Calculated properties

Crystal	Symmetry	Case	experimental value	Functional	Remark	Result
Pb₅C₄Ge	R3m	-	-	r2SCAN	-	electronic DOS in a window of about ±0.2 eV centered on the Fermi energy 0.181 states/eV per atom
HfTaNbC₃	P3m1	-	-	PW91	-	electronic DOS in a window of about ±0.2 eV centered on the Fermi energy 0.279 states/eV per atom
Nb	-	-	-	vdW-DF-cx	-	electronic DOS in a window of about ±0.2 eV centered on the Fermi energy 1.507 states/eV per atom; average electron speed at the Fermi level 5.612 10⁵ m/s
ordered Mn₃Sn₀.₅Ge₀.₅	P4/mmm	uniaxial strain ∥ [100]: +0.5%	-	LDA	not the ground state	electronic DOS in a window of about ±0.2 eV centered on the Fermi energy 1.109 states/eV per atom; spin polarization around the Fermi energy -22.68 %; maximum spin magnetic moment on a single atom 2.550 Bohr magnetons
Ni₂CuIn	F4̄3m	-	-	r²SCAN+rVV10	-	electronic DOS in a window of about ±0.2 eV centered on the Fermi energy 0.572 states/eV per atom; average electron speed at the Fermi level 5.871 10⁵ m/s
Pd₃AuCu₄	Pmm2	-	-	r2SCAN	doubtful: the k-mesh, or the interpolation on it, may be too coarse	electronic DOS in a window of about ±0.2 eV centered on the Fermi energy 0.359 states/eV per atom
NiAs-type FeO	-	uniaxial strain ∥ [112̄0]: +4.5%	FeO (Fm-3m): ordered moment = 4.03 μB (for Fe, for the composition Fe₀.₉₉O, at 8 K, by neutron diffraction, on a powder)	PBEsol	-	electronic DOS in a window of about ±0.2 eV centered on the Fermi energy 0.820 states/eV per atom; average electron speed at the Fermi level 1.938 10⁵ m/s; maximum spin magnetic moment on a single atom 3.356 Bohr magnetons
HfTaC₂	P4̄m2	+1% equibiaxial strain in (100)	-	PBE	-	electronic DOS in a window of about ±0.2 eV centered on the Fermi energy 0.330 states/eV per atom; average electron speed at the Fermi level 5.957 10⁵ m/s
Pt₃Cd₃Ga₂	Pmm2	-	-	SCAN	doubtful	electronic DOS in a window of about ±0.2 eV centered on the Fermi energy 0.294 states/eV per atom
ZrCuSi₂	P4/nmm	-1% equibiaxial strain in (001)	-	revPBE	-	electronic DOS in a window of about ±0.2 eV centered on the Fermi energy 0.400 states/eV per atom
Ni₂Ge	P6₃/mmc	+1% equibiaxial strain in (0001)	-	r2SCAN	-	electronic DOS in a window of about ±0.2 eV centered on the Fermi energy 0.607 states/eV per atom
CoNiGeSi	Pmm2	(100) biaxial strain, ε∥ = -3%, ε⊥ = 0	-	LAK	doubtful: the average over energy may be far from the value at the Fermi level itself, and can even change the other way	electronic DOS in a window of about ±0.2 eV centered on the Fermi energy 0.495 states/eV per atom
Co₂PtPdSi₂	P4̄m2	uniaxial strain ∥ [001]: +1.5%	-	PBEsol	-	electronic DOS in a window of about ±0.2 eV centered on the Fermi energy 0.511 states/eV per atom; E(ε) − E(0) 2.877 meV/atom; uniaxial normal stress (compression negative) 4.139 GPa
Ag₂PbGeO₄	P3̄m1	P = 4 GPa	-	r²SCAN+rVV10	-	electronic DOS in a window of about ±0.2 eV centered on the Fermi energy 0.341 states/eV per atom
In	I4/mmm	-	-	PBE	-	electronic DOS in a window of about ±0.2 eV centered on the Fermi energy 0.432 states/eV per atom; average electron speed at the Fermi level 15.62 10⁵ m/s
ψ-Au₃In₂	-	+1% axial strain along [112̄0] at fixed cross-section	-	PBE	-	electronic DOS in a window of about ±0.2 eV centered on the Fermi energy 0.298 states/eV per atom; E(ε) − E(0) 0.596 meV/atom; uniaxial normal stress (compression negative) 0.897 GPa
TaP	P6̄2m	-	-	LAK	-	electronic DOS in a window of about ±0.2 eV centered on the Fermi energy 0.306 states/eV per atom
Ti2SSe3	-	sheet, +1.5% uniaxial strain in its plane, at right angles to a shortest lattice vector	-	r2SCAN	doubtful	electronic DOS in a window of about ±0.2 eV centered on the Fermi energy 0.182 states/eV per atom
Si₂CGe	R3m	+4.5% equibiaxial strain in (0001)	-	PBEsol	-	electronic DOS in a window of about ±0.2 eV centered on the Fermi energy 0.068 states/eV per atom; E(ε) − E(0) 39.49 meV/atom; mean in-plane normal stress in the tension-positive convention 8.381 GPa
WC-type MoP	-	-1.2% equibiaxial strain in (0001)	-	AM05	-	electronic DOS in a window of about ±0.2 eV centered on the Fermi energy 0.362 states/eV per atom; average electron speed at the Fermi level 6.595 10⁵ m/s
Zr₄S₅Te₂Se	-	two-dimensional crystal	-	PBEsol	doubtful	electronic DOS in a window of about ±0.2 eV centered on the Fermi energy 0.095 states/eV per atom
BaSnO₂S	P4/mmm	P = 3 GPa	-	PBE	doubtful	electronic DOS in a window of about ±0.2 eV centered on the Fermi energy 0.077 states/eV per atom
SnSSe	P6̄m2	-	-	r2SCAN	-	electronic DOS in a window of about ±0.2 eV centered on the Fermi energy 0.363 states/eV per atom
ordered V₃Sn₀.₅Ge₀.₅	Pm3̄	+1.5% equibiaxial strain in (001)	-	PBE	-	electronic DOS in a window of about ±0.2 eV centered on the Fermi energy 1.377 states/eV per atom; E(ε) − E(0) 4.343 meV/atom; mean in-plane normal stress in the tension-positive convention 3.788 GPa